## copper(I) tetracyanoborate (CuBC4N4) (space group P-43m, No. 215), F substituting for N, sublattice concentration 1/16
HSE06 results
calculated highest occupied to lowest unoccupied eigenvalue gap: 2.943 eV

## BaIr2Sn2 (space group Cmme, No. 67), Ge substituting for Sn (4-fold site), sublattice concentration 1/12
r2SCAN-L results
D(E) averaged from about 0.4 eV below to about 0.4 eV above E_F: 0.584 states/eV per atom

## Pd5AgSn3 (space group P6_3/mcm, No. 193), neutral Pd vacancy (11-fold site), 36-atom host supercell, chemical potentials taken from the elemental phases
r²SCAN results
formation enthalpy: 0.76 eV

## Cs2LiFeCl6, (110) film, about 14 Å thick, with Br for the outermost Cl
LDA results
calculated energy gap: 0.00 eV

## TlMnVBr6 (space group P312), neutral V interstitial, 27-atom cell, from the pure elements
r²SCAN results
remark: doubtful: the run may have ended in a false, metastable or unconverged electronic or spin state
formation enthalpy: -1.03 eV

## GaAl3AsP2Bi (space group Cm, No. 8)
PBEsol results
Voigt–Reuss–Hill shear modulus: 36.07 GPa
E_Hill: 91.95 GPa
maximum zone-centre vibrational frequency of the computational cell: 393.0 cm^-1
E_mix (ref. GaAl3P3Bi and GaAl3As3Bi, both R3m): 2.427 meV atom⁻¹
polycrystalline Poisson's ratio ν (Hill average): 0.275
longitudinal acoustic velocity (polycrystalline average): 5.140 km/s

## Hf3Nb2C3N2 (space group I4/mmm), (110) surface, 9.0 Å film
r2SCAN+SOC results
D(E) averaged from about 0.2 eV below to about 0.2 eV above E_F: 0.270 states/eV per atom

## AuCu14Zn (space group Amm2), neutral C interstitial, 48-atom cell
LDA results
D(E) averaged from about 0.4 eV below to about 0.4 eV above E_F: 0.287 states/eV per atom

## Mg4HgSeTe4 (space group I-4, No. 82)
PBEsol+D3 results
V/N: 31.5 A^3/atom

## LiGeBiTe3 (space group P3m1, No. 156), neutral Li vacancy, 24-atom host supercell, chemical potentials taken from the elemental phases
AM05 results
remark: doubtful: it includes the strain energy of another functional's geometry
formation enthalpy: 1.80 eV

## B2 nickel monoaluminide
SOGGA results
D(E) averaged from about 0.4 eV below to about 0.4 eV above E_F: 0.448 states/eV per atom

## InSnTe (space group R-3m, No. 166), nanosheet, 2-layer stack
SG4 results
E_vac − E_VBM: 4.58 eV

## HfTiPdCu(110) surface (space group P4mm, No. 99), film 4.5 angstroms in thickness
HSE06 results
remark: doubtful: it includes the strain energy of another functional's geometry
surface formation energy: 1.76 J m⁻²

## Ca2NbNi3As4 (space group C222, No. 21), Sc substituting for Ca, sublattice concentration 1/6
HSE06 results
substitution energy: 0.22 eV

## Ga3SeS2 (space group Cm, No. 8), nanosheet, 1-layer
HISS results
calculated minimum direct band gap: 3.692 eV

## TiPt8 (space group I4/mmm, No. 139)
r²SCAN results
D(E) averaged from about 0.4 eV below to about 0.4 eV above E_F: 0.811 states/eV per atom

## La6RuNi4Al3Sn (space group P-6m2)
HSE06 results
D(E) averaged from about 0.4 eV below to about 0.4 eV above E_F: 0.562 states/eV per atom

## UAsTe (space group P4/nmm, No. 129), P substituting for Te, sublattice concentration 1/8
HSE06 results
remark: doubtful: it includes the strain energy of another functional's geometry
substitution energy: 0.37 eV

## orthorhombic calcium titanate (space group Pnma, No. 62), Pb substituting for Ti, sublattice concentration 1/8
r²SCAN results
lattice parameter along the a axis: 5.530 Å
cell parameter along the b axis: 7.686 Å
c lattice constant: 5.407 Å
average distance from the dopant site to its 6 nearest neighbors: 2.122 Å
change in average atomic volume: 3.135 %

## NbRhCuIn (space group F-43m), (110) surface, 11.1 Å film
vdW-DF-cx results
work function Φ: 4.53 eV

## Ru2AlSi (space group P4/mmm), (110) surface, 4.1 Å film
MS-B86bl results
D(E) averaged from about 0.2 eV below to about 0.2 eV above E_F: 0.906 states/eV per atom

## Mg3PdAl3SnGe (space group P-6, No. 174)
vdW-DF3-opt2 results
calculated energy gap: 0.00 eV

## CrIrAl2 (space group Fm-3m, No. 225)
PET-OMat-S (machine-learned potential) results
longitudinal acoustic velocity (polycrystalline average): 5.525 km/s
polycrystalline shear wave velocity: 3.085 km/s
Debye temperature derived from elastic moduli: 425.6 K

## dititanium carbide (Ti2C) (space group I4_1/amd, No. 141), Gd substituting for Ti, sublattice concentration 1/16
PET-OMat-S (machine-learned potential) results
substitution energy: 1.66 eV

## Ba3Sr3S2Te2Se2 (space group P2/m, No. 10)
rev-vdW-DF2 results
remark: doubtful: it includes the strain energy of another functional's geometry
E_mix (ref. Ba3STeSe and Sr3STeSe, both P2/m): 39.05 meV atom⁻¹

## iridium (Ir), slab model of the (0001) surface, roughly 13 Å in thickness, outermost Ir sites occupied by Ru
PBEsol results
mean nearest-neighbor separation: 2.644 Å
vertical height h between the lowest and highest atoms: 10.86 Å
shortest interatomic distance between a substituted site and the remainder of the film: 2.611 Å

## Rb3K2CuAs2 (space group R-3m, No. 166)
WC results
V/N: 32.1 A^3/atom

## Ga3AlNP3 (space group R3m, No. 160), neutral Ga vacancy (next to 1 Ga and 3 N), 32-atom host supercell, chemical potentials taken from the elemental phases
optPBE-vdW results
remark: doubtful: it includes the strain energy of another functional's geometry
formation enthalpy: 1.92 eV

## Hf2SnGeO8 (space group Pmmm, No. 47), neutral Ge vacancy, periodic cell with 48 atoms
HSE06 results
average nearest-neighbor outward relaxation at the defect site: 0.303 Å
displacement d_max of the most displaced host atom: 0.402 Å

## Mg5MnPt6 (space group Immm, No. 71), neutral Pt vacancy (next to 7 Mg, 1 Mn and 4 Pt), 24-atom host supercell, chemical potentials taken from the elemental phases
PBEsol results
formation enthalpy: 2.04 eV

## LaCuZnGa2(100) surface (space group I-4m2, No. 119), film 6.4 angstroms in thickness
PBEsol results
surface formation energy: 1.38 J m⁻²

## β-magnesium molybdate, Pb substituting for Mo (site 1 of 2), sublattice concentration 1/4
HLE17 results
remark: doubtful
calculated largest gap near E_F: 1.958 eV
experiment: undoped MgMoO4 (C2/m): band gap 4.97 eV (single crystal, optical absorption edge)